{"formula": "ordered In0.75Ga0.25P", "sg": "I-43m, cubic", "xc": "DFT (LDA)", "lowest optical phonon at the zone centre (negative if imaginary) [cm⁻¹]": 31.30}
{"formula": "cubic perovskite caesium tin chloride", "experimental value": "optical gap 2.83 eV (at room temperature, by diffuse reflectance, on a powder)", "xc": "DFT-PBE", "theoretical band gap [eV]": 0.60}
{"formula": "titanium(III) phosphide", "sg": "Fm-3m, cubic", "xc": "DFT (LDA)", "volume [Å³/atom]": 14.7}
{"formula": "NaZnHCl2", "sg": "Pmmm", "case": "at 20 GPa", "xc": "DFT-PBE", "volume [Å³/atom]": 13.4}
{"formula": "MnPdCo2", "sg": "P4mm, tetragonal", "xc": "DFT-PBE", "volume [Å³/atom]": 12.7}
{"formula": "NiCuAl", "sg": "I4mm, tetragonal", "xc": "DFT-PBE", "density of states within about 0.2 eV of the Fermi level [states/eV per atom]": 0.441, "mean Fermi velocity [10⁵ m/s]": 6.664}
{"formula": "diantimony tritelluride", "sg": "Pnma, orthorhombic", "experimental value": "Sb2Te3 (R-3m): volume 31.24 Å³/atom (diffraction)", "xc": "PBE+D3(BJ)", "volume [Å³/atom]": 31.6}
{"formula": "geversite (platinum diantimonide)", "experimental value": "volume 22.28 Å³/atom (diffraction)", "xc": "DFT-r2SCAN", "volume [Å³/atom]": 22.9}